formula & symmetry & system & experimental value & theory & remark & result \\
\hline
Ti3SiO & Cmcm & - & - & a learned potential, quasi-harmonic to first order, on a structure that the potential relaxed and DFT didn't & - & average linear thermal expansion coefficient at 300 K (machine-learning potential) 8.1 10⁻⁶/K; mean linear thermal expansion coefficient from 300 to 1000 K predicted by a machine-learning potential 9.4 10⁻⁶/K; average Grüneisen parameter at 300 K from a machine-learning potential 1.61; thermal pressure coefficient at 300 K from a machine-learning potential 4.24 MPa/K; MLIP-predicted coefficient of thermal expansion α_a at 300 K 8.6 10⁻⁶/K; MLIP-predicted axial thermal expansion coefficient α_b at 300 K 8.8 10⁻⁶/K \\
Li3Nb12O31 & Pm & - & - & r2SCAN & - & net magnetic moment μ 0.0 μ_B/atom \\
Ti3SiN2 & P63/mmc & - & - & r2SCAN, with independent particles & - & imaginary part of the film's refractive index at 365 nm 2.19; n_film(365 nm) 1.91 \\
RhNiTeO6 & P42nm & - & - & r2SCAN+U & without scattering by spins & BTE-calculated LTC along the a axis at 300 K using r2SCAN+U 25.46 W/m-K; b-axis κ_L at 300 K from the phonon BTE with r2SCAN+U 25.46 W/m-K; phonon thermal conductivity in the c direction at 300 K from the BTE with r2SCAN+U force constants 35.05 W/m-K; largest principal value of the r2SCAN+U BTE lattice thermal conductivity tensor at 300 K 35.05 W/m-K; directionally averaged isotopically pure lattice thermal conductivity κ_lat at 300 K from the Boltzmann transport equation with r²SCAN+U 29.44 W/m-K \\
chalcopyrite BeSiAs2 & - & - & - & HSE06 & - & 300 K lattice thermal conductivity (LTC) along a from the Peierls–Boltzmann equation using HSE06 137.28 W/m-K; HSE06 phonon thermal conductivity in the b direction at 300 K from Boltzmann transport theory 137.28 W/m-K; HSE06 κ_ph(300 K) along the crystallographic c axis from the Peierls–Boltzmann equation 140.45 W/m-K; phonon mean free path at which the normalized cumulative κ_L reaches 0.5 (BTE with HSE06, T = 300 K) 437.2 nm; mean lattice contribution to the thermal conductivity at 300 K with all elements monoisotopic (Boltzmann equation, HSE06) 139.75 W/m-K; relative weight of the four-phonon channel in the scattering of phonons that carry heat, from HSE06-based Boltzmann transport at 300 K 14.5 % \\
SnInTe2 & R-3m & (10-14) face & - & r2SCAN+rVV10 & - & E_surf 0.4 J m⁻² \\
Sn4KSe8 & R-3m & - & - & r2SCAN+rVV10 & - & E_f -0.6 eV/atom \\
Cu2SiS3 & Cmc21 & - & - & B3LYP & - & ε_∞ 6.31; lowest zone-centre optical mode frequency 63 1/cm; highest optical phonon frequency for q → 0 including the nonanalytic term 580 1/cm \\
TaS (tantalum monosulfide) & P-6m2 & - & - & r2SCAN & - & E_f -0.8 eV/atom \\
AlCuTeS & Cc & - & - & HSE06 & - & calculated direct gap E_g^dir 2.51 eV; mass density 4.56 g cm⁻³; energy above the lowest-energy combination of other phases 43 meV atom⁻¹ \\
YbTe (ytterbium(II) telluride) & Fm-3m & - & volume 32.25 Å³/atom (diffraction) & r2SCAN & - & cell volume per atom 31 Å³ per atom \\
Na2SiO3 (disodium metasilicate) & Cmc21 & - & - & r2SCAN & - & κ_L along a at 300 K (BTE, r2SCAN) 4.62 W/m-K; component of the lattice thermal conductivity tensor along b at 300 K (DFT-r2SCAN, BTE) 4.91 W/m-K; lattice contribution to the c-axis thermal conductivity at 300 K from Boltzmann transport theory at the r2SCAN level 7.49 W/m-K; r2SCAN BTE mean free path Λ_50 at 50% thermal conductivity accumulation at 300 K 22.8 nm; r2SCAN-BTE orientationally averaged lattice thermal conductivity at 300 K in the isotopically pure limit 5.69 W/m-K; τ_4ph⁻¹/τ_tot⁻¹ for heat-carrying modes (r2SCAN-BTE, T = 300 K) 10.4 % \\